DFT results

Task: estimate the r²SCAN result for Hf2Al2NbN5 (R-3m).
Answer: density of electronic states g(E) within roughly 0.2 eV on either side of the Fermi level 0.171 states/eV per atom

Q: What does GGA-PBEsol give for Li2PbMnCl6 (P-1) (parallel (FM) spin order)?
A: The cell length a is 6.343 Å, the cell parameter along the b axis is 6.343 Å, the lattice parameter c is 7.627 Å, the crystallographic density Dx is 3.481 g/cm^3 and the ⟨dNN⟩ is 2.513 Å.

Task: estimate the r2SCAN+rVV10 result for Hf2S2SeTe (Pm).
Answer: crystallographic density Dx 6.844 g/cm^3, ⟨dNN⟩ 2.598 Å, cell length a 6.294 Å, cell parameter along the b axis 3.649 Å, lattice parameter c 7.052 Å and cell angle beta (conventional cell) 109.9 deg

When MnCo2Ge (Fm-3m) is measured, the saturation moment per atom is 1.28 μB.
Task: estimate the r²SCAN result for L21 MnCo2Ge.
Answer: magnetic moment 1.26 μB/atom

Q: What does GGA-PBEsol give for Mg7Cd (P-6m2)?
A: The ΔEf is -0.04 eV per atom.

Task: estimate the evGW0@r2SCAN result for CH3SiNO (Pnma) (at 2 GPa).
Answer: theoretical minimum direct band gap 9.128 eV

Q: What does PET-OMat-S (machine-learned potential) give for H4MnNBr3 (P63) (remark: not the ground state)?
A: The elastic stiffness constant C44 is 2.28 GPa and the ν_VRH is 0.251.

Task: estimate the GGA-PBEsol result for IrInS4 (P2/m).
Answer: theoretical VBM–CBM gap 0.21 eV

Measurements on unstrained MgTiO3 (R-3) find a band gap of 3.7 eV (298 K).
Task: estimate the HSE result for lithium niobate-type magnesium titanium trioxide (ε_biax = +2% in the (0001) plane).
Answer: theoretical minimum direct band gap 5.300 eV, reciprocal of the direction-averaged inverse hole effective mass 2.248 m0, E(ε) − E(0) 9.948 meV per atom and average in-plane normal stress (+ tensile, − compressive) 7.682 GPa

Task: estimate the HSE result for Mg2TaN3 (C2/c).
Answer: theoretical VBM–CBM gap 2.66 eV

Task: estimate the HSE06+D3(BJ) result for C2H6Mg (P21/c).
Answer: theoretical minimum direct band gap 4.916 eV and reciprocal of the direction-averaged inverse hole effective mass 1.979 m0

Task: estimate the HSE result for CdAlPS (R3m).
Answer: theoretical VBM–CBM gap 2.83 eV

Task: estimate the WC result for Ag3Hg (Pm-3m).
Answer: theoretical VBM–CBM gap 0.00 eV

Q: What does r²SCAN give for TaNbN (Cm) (ε_biax = -0.75% in the (001) plane)?
A: The density of electronic states g(E) within roughly 0.2 eV on either side of the Fermi level is 0.348 states/eV per atom and the average in-plane normal stress (+ tensile, − compressive) is -3.417 GPa.

Task: estimate the HISS result for VSnO2 (R-3m).
Answer: density of electronic states g(E) within roughly 0.2 eV on either side of the Fermi level 0.097 states/eV per atom, spin polarization near EF 2.85 % and max. atomic spin moment ms 1.702 μB

Task: estimate the optB88-vdW result for CaMn2C2 (Fddd) (ferromagnetic order) (remark: doubtful: it includes the strain energy of another functional's geometry).
Answer: ΔEf -0.28 eV per atom

Q: What does r²SCAN give for CsCu2P (I41/amd) (at a pressure of 0.5 GPa)?
A: The atomic volume is 29.6 Å3/atom.

Task: estimate the TPSS result for Al5NAs2Sb2 (Cm).
Answer: atomic volume 23.3 Å3/atom

Experiment gives unstrained C26H12Br4FeO2S12 (C2/c) a volume of 15.47 Å³/atom (296 K, diffraction).
Q: What does r2SCAN+D3(BJ) give for C26H12Br4FeO2S12 (C2/c) (ε_biax = +1% in the (001) plane)?
A: The atomic volume is 15.1 Å3/atom.

Q: What does GGA-PBEsol give for ZrSi5N8 (F-43m)?
A: The ε(0) is 15.6.

Measurements on unstrained FePt3 (Pm-3m) find a volume of 14.42 Å³/atom (diffraction).
Q: What does MEAM (force field) give for L12 FePt3 (Pm-3m) (+0.8% uniaxial strain along [111]) (remark: not the ground state)?
A: The atomic volume is 14.2 Å3/atom.

Q: What does HSE give for VCrPt6 (P4/mmm)?
A: The bulk modulus B0 is 219 GPa.

Q: What does DFT-LDA give for MgAg3 (Pmmn) (remark: doubtful: it includes the strain energy of another functional's geometry)?
A: The ΔEf is -0.17 eV per atom.

Q: What does GGA-PBEsol give for CdZn7O8 (P3m1)?
A: The atomic volume is 12.3 Å3/atom.

Q: What does GGA-PBEsol give for Ta2IrCo3Ni2 (Cmmm) (remark: without LO-TO splitting)?
A: The ω_max(Γ) is 274 cm⁻¹.

Task: estimate the PET-OMAD-S (machine-learned potential) result for SnGe3 (R3m).
Answer: atomic volume 25.7 Å3/atom

Q: What does optB88-vdW give for TiMoN2 (P4/mmm)?
A: The density of electronic states g(E) within roughly 0.2 eV on either side of the Fermi level is 0.617 states/eV per atom and the average band velocity magnitude at EF is 5.087 10⁵ m/s.

Task: estimate the r²SCAN result for Ru4Cu (I4/m) (strained +1.8% in shear between [100] and [001]).
Answer: ⟨dNN⟩ 2.614 Å, minimum distance from Cu to its nearest neighbors 2.603 Å and longest Cu–neighbour distance in the first coordination sphere 2.720 Å

Q: What does r²SCAN give for Tl2LiTiCl6 (P-3m1)?
A: The magnetic moment is 0.10 μB/atom.

Task: estimate the MACE-MPA-0 (machine-learned potential) result for Gd2C (R-3m) (-2% uniaxial strain along [0001]).
Answer: atomic volume 23.3 Å3/atom

Task: estimate the WC result for Fe3PtNi4 (Pmmm) (uniaxial strain ε = +1% along [100]).
Answer: density of electronic states g(E) within roughly 0.2 eV on either side of the Fermi level 0.874 states/eV per atom, spin polarization near EF -56.65 % and max. atomic spin moment ms 2.845 μB

Task: estimate the r²SCAN result for CuZnP2O7 (C2).
Answer: theoretical VBM–CBM gap 1.06 eV